Simulation summary

MgTe (F$\bar{4}$3m) / r2SCAN / volume 33.8 Å³/atom; vs experiment: MgTe (P63mc): volume = 33.00 Å³/atom (diffraction)
ordered Si$_{0.5}$Ge$_{0.1}$Sn$_{0.4}$ (I$\bar{4}$m2), at 4 GPa / HSE06 / volume 24.6 Å³/atom
NbMoN (P4/nmm), -1% biaxial strain in the (001) plane / BLYP / volume 12.9 Å³/atom
NbCd2Ag (P4/mmm) / r2SCAN / volume 18.7 Å³/atom
Cs2SiS3 (C2/m), -0.75% uniaxial strain along [010] / r2SCAN / volume 33.6 Å³/atom
ordered ZnSe$_{0.5}$Te$_{0.5}$ (P3m1), at 0.5 GPa / r2SCAN / volume 25.4 Å³/atom
Cd$_2$AlAsN$_4$ (Pmn2$_1$) / r2SCAN / volume 12.9 Å³/atom
NbCuNi$_6$ (Cmmm), at 8 GPa / r2SCAN / volume 11.0 Å³/atom
Cd2Zn2S3Te (R3m) / PBEsol / volume 23.9 Å³/atom
Pd$_5$Al$_3$ (Cmmm) / PBEsol / volume 14.1 Å³/atom
Ti$_3$Co$_2$Cu$_3$ (P$\bar{6}$2m) / EAM (force field) / volume 14.4 Å³/atom
anti-NiAs-type NbN, -1.6% uniaxial strain along [0001] / HSE12 / volume 10.3 Å³/atom; vs experiment: unstrained NbN (P63/mmc): volume = 10.55 Å³/atom (diffraction)
Hg5STe4 (Imm2) / PBEsol / volume 32.5 Å³/atom
BaY2O4 (Fd-3m), +1.5% biaxial strain in the (110) plane / PBEsol / volume 17.5 Å³/atom
Sr$_2$Cu$_2$SSeF$_2$ (P4mm) / TPSS / volume 17.6 Å³/atom
InGa$_3$AsSb$_3$ (Cm), at 6 GPa / r2SCAN+SOC / volume 21.5 Å³/atom